B1 magnesium selenide
functional: PET-MAD-S 1.6 (machine-learned potential)
mean atomic volume: 20.5 Å³ per atom

ordered Mo0.5W0.5F5 (#2)
functional: BEEF-vdW
mean atomic volume: 15.3 Å³ per atom

ordered Sc0.5In0.5N (#166)
functional: DFT (LDA)
mean atomic volume: 11.5 Å³ per atom

ordered SnS0.25Te0.75 (#166)
functional: PET-OMAD-S (machine-learned potential)
mean atomic volume: 28.9 Å³ per atom

InB3Sb4 (#8)
functional: DFT-HSE06
mean atomic volume: 21.5 Å³ per atom

SrHfO3 (Cmcm), +1.5% biaxial strain in the (001) plane
functional: optB88-vdW
mean atomic volume: 14.0 Å³ per atom

BaMnGe (#129), under 1 GPa
functional: SevenNet-l3i5 (machine-learned potential)
remark: doubtful: it relaxed to a cell whose proportions differ from the given one's by over 8%
mean atomic volume: 28.4 Å³ per atom
lab value: BaMnGe (P4/nmm) at ambient pressure: volume = 26.73 Å³/atom (diffraction)

Ba2PbF6 (Immm), +1.6% biaxial strain in the (010) plane
functional: SevenNet-l3i5+D3(BJ) (machine-learned potential)
mean atomic volume: 19.7 Å³ per atom

ZnSiSe3 (#148)
functional: DFT-r2SCAN
mean atomic volume: 22.3 Å³ per atom

ZrAl (#62)
functional: r2SCAN+SOC
mean atomic volume: 19.4 Å³ per atom

KBaSeCl (#123)
functional: DFT (LDA)
mean atomic volume: 31.8 Å³ per atom

ordered Ga0.25Al0.75As0.75Sb0.25 (#8)
functional: DFT-r2SCAN
mean atomic volume: 24.3 Å³ per atom

LaYRu2Si2 (P4mm)
functional: DFT-HSE06
mean atomic volume: 20.3 Å³ per atom

LaNbO4 (I41/a)
functional: SevenNet-l3i5 (machine-learned potential)
mean atomic volume: 14.5 Å³ per atom
lab value: LaNbO4 (C2/c): volume = 13.85 Å³/atom (diffraction)

BaPtTlSn2 (Imm2)
functional: optB88-vdW
mean atomic volume: 29.5 Å³ per atom

MgSc2O4 (#74)
functional: DFT-HSE06
mean atomic volume: 11.7 Å³ per atom

LaNiRuSi2 (#119)
functional: MACE-MPA-0 (machine-learned potential)
mean atomic volume: 17.1 Å³ per atom

MgTlAlSeTe3 (#1)
functional: DFT-r2SCAN
mean atomic volume: 32.9 Å³ per atom

Cr3SnGe2 (#191)
functional: DFT-PBEsol
mean atomic volume: 15.6 Å³ per atom

ZnGaNO (#29)
functional: SevenNet-l3i5 (machine-learned potential)
mean atomic volume: 12.1 Å³ per atom

Rb2NaZrOF5 (#107)
functional: DFT-PBEsol
mean atomic volume: 16.5 Å³ per atom

Be4Se3O (Amm2)
functional: r2SCAN-L
mean atomic volume: 14.9 Å³ per atom

Li2Tl2STe2Se (C2)
functional: DFT-HSE06
mean atomic volume: 29.4 Å³ per atom

MgAg2GeSe4 (#82), -0.8% [100] uniaxial strain
functional: B1WC
mean atomic volume: 25.0 Å³ per atom

CsNa2CuS2 (#139)
functional: optB86b-vdW
mean atomic volume: 27.6 Å³ per atom

ordered Ba0.5Ca0.5O (#194)
functional: r2SCAN+D3(BJ)-ATM
mean atomic volume: 16.8 Å³ per atom

Sn4AsI5 (C2/m)
functional: DFT-PBEsol
mean atomic volume: 35.9 Å³ per atom

Te4AsP3Cl4 (#156)
functional: HSE06+D3
mean atomic volume: 27.3 Å³ per atom

Al6Si5 (#167), -0.8% (0001) biaxial strain
functional: DFT-HSE06
mean atomic volume: 18.9 Å³ per atom

SrRuZn (#187)
functional: mBEEF
mean atomic volume: 22.7 Å³ per atom

Li2TiF6 (P-31m)
functional: TM
mean atomic volume: 9.9 Å³ per atom
lab value: Li2TiF6 (P42/mnm): volume = 10.64 Å³/atom (diffraction)

Na2AcLuS4 (#10)
functional: DFT-r2SCAN
mean atomic volume: 24.6 Å³ per atom